{"compound": "2H-WSe2", "space_group": "P63/mmc", "method": "DFT-HSE06", "lattice parameter along the a axis [Å]": 3.287, "cell length c [Å]": 14.730, "measured": "a = 3.286 Å (2H)"}
{"compound": "C15 TaCo2", "space_group": "#227", "method": "r²SCAN+D4", "lattice parameter along the a axis [Å]": 6.741, "measured": "a = 6.759 Å (MgCu2 type (C15), X-ray diffraction)"}
{"compound": "CsSCN", "space_group": "#62", "method": "rVV10", "lattice parameter along the a axis [Å]": 7.936, "unit-cell edge length b [Å]": 6.193, "cell length c [Å]": 8.286, "measured": "a = 7.978, b = 6.332, c = 8.332 Å (diffraction, on the paper's own axes)"}
{"compound": "CsTmZnTe3", "space_group": "#63", "method": "rVV10", "lattice parameter along the a axis [Å]": 4.420, "unit-cell edge length b [Å]": 16.713, "cell length c [Å]": 11.679, "measured": "a = 4.347, b = 16.712, c = 11.516 Å (153 K, diffraction, on the paper's own axes)"}
{"compound": "body-centered cubic Li", "method": "DFT-PBEsol", "lattice parameter along the a axis [Å]": 3.434, "measured": "a = 3.5 Å (bcc, 298 K)"}
{"compound": "BaMgF4", "space_group": "#36", "method": "r²SCANh", "lattice parameter along the a axis [Å]": 4.117, "unit-cell edge length b [Å]": 14.452, "cell length c [Å]": 5.808, "measured": "a = 4.119, b = 14.463, c = 5.812 Å (10 K, synchrotron powder diffraction, on the paper's own axes)"}
{"compound": "chalcopyrite CuInSe2", "space_group": "I-42d", "method": "B3LYP", "lattice parameter along the a axis [Å]": 5.932, "cell length c [Å]": 11.913, "measured": "a = 5.785, c = 11.56 Å (chalcopyrite, 298 K)"}
{"compound": "SrGeO3", "space_group": "Pm-3m", "method": "SCAN", "lattice parameter along the a axis [Å]": 3.803}